Computed values

Crystal  Space group  System  Theory  Remark  Energy of formation [eV/atom]  expt.
tetragonal Al2CuRuNi2  P-4m2, tetragonal  -  MACE-MPA-0 (machine-learned potential)  -  -0.01  -
monoclinic PdNi3GeSi3  Pm, monoclinic  -  r²SCAN  doubtful: it includes the strain energy of another functional's geometry  -0.41  -
trigonal YGa3In2N6  P3m1, trigonal  -  GGA-PBE  doubtful: it includes the strain energy of another functional's geometry  -0.30  -
FePdNi  Imm2  -  MACE-MPA-0 (machine-learned potential)  -  -0.04  -
orthorhombic ordered Hf0.25Zr0.75N  Cmmm, orthorhombic  -  PET-OMat-S (machine-learned potential)  -  -1.82  -
trigonal ordered MoS1.5Se0.5  P3m1, trigonal  -  r²SCAN  doubtful: it includes the strain energy of another functional's geometry  -0.91  -
Au4Co2Pd3Sb3  P3m1  -  MACE-MPA-0 (machine-learned potential)  -  0.11  -
tetragonal GeIn2S2Te2  I-4m2, tetragonal  -  PET-OMat-S (machine-learned potential)  -  -0.19  -
rhombohedral Hf2InSc2N5  R-3m, rhombohedral  -  SevenNet-l3i5 (machine-learned potential)  -  -1.50  -
L12 Cu3Pt  -  -  GGA-PBE  -  -0.14  formation enthalpy = -43.19 kJ/mol (powder, direct synthesis calorimetry)
trigonal ordered MgS0.875Se0.125  P3m1, trigonal  -  LDA  -  -1.48  -
monoclinic ordered In0.75Al0.25Sb  Cm, monoclinic  Cm atomic arrangement with 42% mixed pairs  WC  doubtful: it includes the strain energy of another functional's geometry  -0.08  -
orthorhombic SnInAuO4  Pmc21, orthorhombic  -  r²SCAN  -  -1.27  -
orthorhombic Sn3SrBa2O9  Cmmm, orthorhombic  -  GGA-PBEsol  -  -2.33  -
trigonal Cd2HgS2Se  P3m1, trigonal  -  LDA  -  -0.53  -
hexagonal PbAuNd  P63mc, hexagonal  -  r2SCAN+D3(BJ)  doubtful: it includes the strain energy of another functional's geometry  -0.74  -
Li2MgSn  P63/mmc  -  PET-MAD-S 1.6 (machine-learned potential)  -  -0.37  -
tetragonal ordered Cd0.5Zn0.5Te  P-4m2, tetragonal  -  LDA  -  -0.25  -
IrInBi  F-43m  -  GGA-PBE  -  -0.04  -
PbCsI2Br perovskite  P4/mmm, tetragonal  -  WC  doubtful: it includes the strain energy of another functional's geometry  -1.23  -
monoclinic YLa3O6  Cm, monoclinic  -  BLYP+D3(BJ)-ATM  -  -3.73  -
NaLaTi2O6  I-42m  -  GGA-PBE  -  -3.01  -
tetragonal GeZnO2  P4/nmm, tetragonal  -  MACE-MPA-0 (machine-learned potential)  doubtful: it includes the strain energy of another functional's geometry  -1.20  -
tetragonal MoTiZr2N4  I-4m2, tetragonal  -  SCAN  doubtful: it includes the strain energy of another functional's geometry  -1.51  -